Calculated properties

| crystal | symmetry | case | method | net moment [μB/atom] | measured |
|---|---|---|---|---|---|
| NbCr2RuN2 | No. 99 | - | DFT (PBE) | 0.09 | - |
| Bi2AlRuO6 | R3 | 1 + 1 superlattice | DFT (PBEsol) | 0.09 | - |
| L12 Fe3Pt | Pm-3m | - | DFT-LDA | 1.90 | saturation moment per atom = 2.2 μB (Cu3Au (L1_2) type, ordered, extrapolated to 0 K, magnetization) |
| CoRhNi2Cu2 | No. 25 | 1/1 superlattice | DFT (PBE) | 0.62 | - |
| Ce2TeI2 | - | nanosheet | PBE+D3(BJ) | 0.47 | - |
| FeMoCo3Pt3 | P-4m2 | 1 + 1 superlattice | DFT (r2SCAN) | 1.05 | - |
| VTe2 | - | nanosheet | WC | 0.33 | - |
| Ti4Ta2AlCrC4 | No. 187 | 1/1 superlattice | DFT (PBEsol) | 0.22 | - |
| LaCeBr6 | No. 174 | - | rSCAN | 0.12 | - |
| VSSe | - | nanosheet, parallel-stacked bilayer, Se on top of S | DFT-LDA | 0.00 | - |
| AlInMnNi | No. 123 | 2/2 superlattice | DFT (PBE) | 0.65 | - |
| BaSrMn2O6 | P-6m2 | 1 + 1 superlattice | WC | 0.60 | - |
| Cr2Se2Te | - | nanosheet, 0°-stacked bilayer with Te directly above non-interfacial Se | hybrid DFT (HSE06) | 1.20 | - |
| FeMnPdNi | No. 47 | - | LDA (VWN) | 1.64 | - |
| WVSe2Te2 | No. 156 | - | DFT (r2SCAN) | 0.16 | - |
| TaVCo6 | No. 65 | 1/1 superlattice | DFT (PBE) | 0.52 | - |
| FeB | No. 62 | - | revPBE | 0.60 | saturation moment per atom = 0.56 μB (extrapolated to 0 K) |
| MnSTe | No. 10 | - | DFT-LDA | 0.87 | - |
| FeCoPt2Pd2Ni2 | No. 47 | 1/1 superlattice | DFT-LDA | 0.99 | - |
| ordered Sr0.5Ca0.5FeO2 | No. 123 | 2/2 superlattice | DFT (PBEsol) | 0.72 | - |
| Fe2MnCoPd2Ni2 | No. 47 | 1/1 superlattice | LAK | 1.72 | - |
| MnCdSn2N2P2 | No. 156 | 1/1 superlattice | DFT (PBE) | 0.25 | - |
| FeCoNi | No. 107 | - | r2SCAN+rVV10 | 1.76 | Fe0.333Co0.333Ni0.333 (alloy, Fm-3m): saturation moment per atom = 1.702 μB (5 K, SQUID magnetometry) |
| FeBr2 | - | nanosheet, parallel-stacked bilayer, Br on top of Fe | DFT-LDA | 1.33 | - |
| CuGeO2 | P3m1 | - | MS2 | 0.07 | - |
| Fe2PdNi | No. 123 | - | DFT (PBEsol) | 1.64 | - |
| CrPCl | - | nanosheet, 2L, θ = 180°, P atop Cr | DFT-LDA | 0.67 | - |
| IrNi2Cu3 | No. 156 | - | DFT (PBE) | 0.20 | - |
| CoPd2Ni2 | R3m | - | DFT (PBEsol) | 0.73 | - |
| Ba2TiRuO6 | No. 123 | - | TPSS | 0.19 | - |
| AlVSe4 | P2/m | - | LDA (VWN) | 0.00 | - |
| ordered Mn3In0.5Ga0.5C | No. 225 | 1/1 superlattice | DFT (r2SCAN) | 1.57 | - |